First-principles data

## SiGe2N4 in I-42d, germanium-site gallium (Ga(Ge)), 1 in every 8 substituted
LDA results
remark: doubtful: it includes the strain energy of another functional's geometry
substitution energy: 0.79 eV

## sphalerite ZnTe
PBEsol results
volume: 27.9 Å³/atom
measured: volume = 28.22 Å³/atom (diffraction)

## YSc3InN5 in Imm2, (010) surface, 6.9 Å film
PBE results
calculated band gap: 0.75 eV

## LaScO3 in P2_1/m
PBEsol results
mean distance from Sc to its 7 nearest neighbours: 2.358 Å